Computed values

Q: What does HSE06+D4 give for ordered Sr0.5Ca0.5O in R-3m (+2.4% [0001] uniaxial strain)?
A: The theoretical direct band gap is 5.194 eV.

Task: estimate the LDA result for Al4C2Sn in R3m.
Answer: average volume per atom 15.1 Å^3/atom

Q: What does GGA-PBEsol give for a two-dimensional (2D) nanosheet of CoTiO2Br2?
A: The total magnetic moment per atom is 0.50 Bohr magnetons per atom.

Task: estimate the r²SCAN result for rock-salt InAs in Fm-3m.
Answer: average volume per atom 22.9 Å^3/atom
Measurements on InAs (F-43m) find a volume of 27.79 Å³/atom (diffraction).

Q: What does vdW-DF-cx give for LuSnPBr in R3m?
A: The theoretical Eg is 0.00 eV.

Q: What does GGA-PBEsol give for Al5BN6 in P3m1?
A: The directional harmonic mean hole mass ⟨1/mh*⟩⁻¹ is 0.847 mₑ.

Task: estimate the MACE-MPA-0 (machine-learned potential) result for a two-dimensional (2D) nanosheet of ordered W0.5Mo0.5S2.
Answer: formation energy per atom -0.86 eV per atom

Task: estimate the GGA-PBE result for NiGeAs in F-43m (remark: without LO-TO splitting).
Answer: highest Γ-point phonon frequency 180 1/cm